{"formula": "CuNbO3", "sg": "C2/m", "measured": "smallest direct gap = 2.09 eV (powder, diffuse reflectance)", "xc": "hybrid DFT (HSE06)", "theoretical smallest direct gap [eV]": 2.43, "volumetric mass density [g/cm³]": 4.83, "energy relative to the most stable decomposition products [meV per atom]": 12}
{"formula": "dimanganese silicate", "sg": "Cmcm", "measured": "Mn2SiO4 (olivine, Pnma): density = 4.04 g/cm³", "xc": "DFT (r2SCAN)", "volumetric mass density [g/cm³]": 3.50, "cohesion energy [eV/atom]": 5.61}
{"formula": "NiAs-type beryllium telluride", "sg": "P63/mmc", "xc": "DFT (r2SCAN)", "formation energy from the elements [eV/atom]": 0.10}
{"formula": "titanium iron silicide Ti2Fe3Si", "sg": "R-3m", "xc": "DFT (r2SCAN)", "volumetric mass density [g/cm³]": 6.23, "energy relative to the most stable decomposition products [meV per atom]": 16, "cohesion energy [eV/atom]": 5.14, "DOS at the Fermi level [per eV per atom]": 0.35}
{"formula": "cobalt dihydroxide", "sg": "Cmc21", "measured": "Co(OH)2 (P-3m1): formation enthalpy = -539.7 kJ/mol (298 K, pink form)", "xc": "r2SCAN+rVV10", "formation energy from the elements [eV/atom]": -1.07}
{"formula": "RaCu2S2", "sg": "I4/mmm", "xc": "DFT (r2SCAN)", "volumetric mass density [g/cm³]": 6.94, "energy relative to the most stable decomposition products [meV per atom]": 36, "cohesion energy [eV/atom]": 4.08}
{"formula": "2H delafossite YCuO2", "xc": "DFT-PBE", "volume per atom [Å3/atom]": 15.6}
{"formula": "TaI3Br2", "sg": "P-62c", "xc": "optB86b-vdW", "volumetric mass density [g/cm³]": 4.76}
{"formula": "cesium strontium vanadium oxide Cs4SrV2O8", "sg": "C2", "xc": "DFT-PBE", "volume per atom [Å3/atom]": 22.1}
{"formula": "NaCd3SeI5", "sg": "Cm", "xc": "hybrid DFT (HSE06)", "formation energy from the elements [eV/atom]": -0.84}
{"formula": "KAgTe2", "sg": "I4/mmm", "xc": "r2SCAN+rVV10", "volumetric mass density [g/cm³]": 5.43, "energy relative to the most stable decomposition products [meV per atom]": 2, "cohesion energy [eV/atom]": 2.85, "DOS at the Fermi level [per eV per atom]": 0.42}
{"formula": "half-Heusler LiMgBi", "sg": "F-43m", "case": "start: HSE06", "measured": "band gap = 0.4 eV (antifluorite type)", "xc": "GW (G₀W₀@HSE06)", "theoretical bandgap energy [eV]": 1.51}
{"formula": "YNiSn", "sg": "P-62m", "xc": "DFT (r2SCAN)", "K0 [GPa]": 101}
{"formula": "CoNi14In7", "sg": "Amm2", "case": "temperature: 800", "xc": "PET-OMat, by classical dynamics at 300 K", "linear expansion coefficient α at 300 K from uMLIP molecular dynamics [ppm/K]": 15.8}
{"formula": "Tl2PdBr5Cl", "sg": "I4", "xc": "r2SCAN+rVV10", "volume per atom [Å3/atom]": 28.5}
{"formula": "iron monoxide", "sg": "C2/m", "case": "gap: HSE06, wavelength: 589, thickness: 500", "xc": "r2SCAN+U with independent particles and HSE06's gap, where absorption reaches 1 per μm", "remark": "0.74 eV above the gap", "absorption onset (α = 1 μm⁻¹) [eV]": 3.00}